## CsRbHOBr (Cm)
r²SCAN results
CBM effective mass: 0.41 m_e

## Ca$_{2}$SiO$_{4}$ (C2/c)
rigid-ion Morse (force field) results
atomic volume: 13.3 Å³ per atom
measured: Ca2SiO4 (P21/c): volume 12.32 Å³/atom (diffraction)